Simulation summary

Compound, Space group, System, Method, Volume per atom [A^3/atom], observed
Pb4CdS3Se2, I4mm, -, SevenNet-0 (machine-learned potential), 27.3, -
HfPdAgAl, F4̄3m, -, sX-LDA, 16.2, -
Ba₃Ti₂Te₆, I4/mmm, -, MACE-MPA-0 (machine-learned potential), 36.6, -
Mo₄ZnGaC₂, P6̄m2, -, hybrid DFT (HSE06), 13.1, -
Li2NaInCl6, R3, -0.8% biaxial strain in the (10-10) plane, DFT-PBEsol, 21.5, -
Ti₃NiRh₂, P4/mmm, -, DFT (r2SCAN), 14.3, -
BiAlO₂S, P4mm, -, r²SCAN+D3(BJ), 15.1, -
Ba2STe, R3m, -, MS2, 37.7, -
RuZn₃, Pmmm, -, DFT (LDA), 12.9, "RuZn3 (I4/mmm): volume = 13.80 Å³/atom (293 K, diffraction)"
BeTe, P42/mnm, -, PBEsol+D3(BJ), 22.4, -
La2NiGe3, Pmm2, -, PET-OMat-S (machine-learned potential), 22.5, -
ErPtSb, F-43m, -, PET-OMat-S (machine-learned potential), 23.7, -
Cd₂Zn₂STe₃, Pmm2, -, DFT (LDA), 27.9, -
LuAlCl₆, C2, -, r²SCAN+D3(BJ), 25.3, -
La2IBr5, Cm, -, SevenNet-l3i5+D3(BJ) (machine-learned potential), 32.0, -
InGa₃As₃N, Pm, +1.2% uniaxial strain parallel to [001], DFT-PBEsol, 20.7, -
Mg₇CdO₈, R3̄m, -, DFT (r2SCAN), 9.7, -
NSe, C2/c, P = 0.5 GPa, rVV10, 18.2, -
Mo3B4, Immm, -, r²SCAN+D3(BJ)-ATM, 9.5, -
Ni₄AgAl₅, P4/mmm, -, DFT (r2SCAN), 12.6, -
CaMgO₂, Pmmn, -, rigid-ion Morse (force field), 11.6, -
MnCo₂Ge, Fm3̄m, "biaxial ε∥ = -1.5%, (001) plane", DFT-PBEsol, 11.2, -
La3Y3In2GaGe3, C2, -, DFT (r2SCAN), 27.0, -
ZrTiS4Br3Cl, P1, -, SevenNet-l3i5+D3(BJ) (machine-learned potential), 24.0, -
ZnCdSe₂, Cm, P = 1 GPa, LDA+U, 23.7, -
Ba₃Ti₂O₇, Fmm2, -2.25% uniaxial strain parallel to [010], SevenNet-0 (machine-learned potential), 15.0, -
Cd₃Zn₂S₃Se₂, R3m, -, DFT (r2SCAN), 24.3, -
VB₂, R3̄m, +1.6% uniaxial strain parallel to [0001], DFT (r2SCAN), 8.4, unstrained VB2 (P6/mmm): volume = 7.82 Å³/atom (diffraction)
CaCo₂B₂N, I4/mmm, -, DFT-PBEsol, 10.1, -
HfTiGe2O8, I-4, at 8 GPa, DFT (r2SCAN), 9.6, -
TaMoS₃Te, P3m1, -, r²SCAN+D3(BJ), 20.3, -
Sc2InGaO6, P-3m1, -2% uniaxial strain along [0001], DFT (r2SCAN), 12.1, -